Crystal	Symmetry	Method	Remark	V/N [Å³ per atom]	experimental value
monoclinic Cd5Pb3Te8	Cm	PET-OMAD-S (machine-learned potential)	-	34.8	-
tetragonal Ba2F3Hf2N3	P4mm	PET-MAD-S 1.6 (machine-learned potential)	doubtful: it relaxed to a cell whose proportions differ from the given one's by over 8%	16.3	-
rock-salt CdSe	-	SevenNet-l3i5 (machine-learned potential)	-	23.8	CdSe (P63mc): volume 28.05 Å³/atom (diffraction)
beta-As2Cu2O7	-	CHGNet 0.3.0 (machine-learned potential)	-	13.2	As2Cu2O7 (C2/c): volume 12.40 Å³/atom (293 K, diffraction)